crystal, symmetry, case, theory, remark, result, expt.
Zn₃Cs₂N₂S, P6/mmm, -, PBE, -, theoretical Eg 0.3 eV, -
β-silicon nitride, -, initial space group P63/m, LDA, -, G_VRH 120.5 GPa; modulus of elasticity (Hill average) 311.0 GPa; elastic stiffness coefficient c11 416.9 GPa; elastic stiffness coefficient c12 195.1 GPa; elastic stiffness coefficient c13 111.2 GPa, "shear modulus = 126 GPa (β, ceramic, isotropic polycrystal), Young's modulus = 304 GPa (β, ceramic, sintered), C11 = 433 GPa (single crystal, Brillouin scattering), C12 = 195 GPa (single crystal, Brillouin scattering), C13 = 120 GPa (β, whiskers)"
Al₆Cu₂AgCo, P3m1, uniaxial strain ε = -0.8% along [0001], PBEsol, -, mean atomic volume 15 A^3/atom, -
GaInN₂, P3m1, -, PBEsol, without LO-TO splitting, highest optical phonon frequency at Γ 646 cm-1, -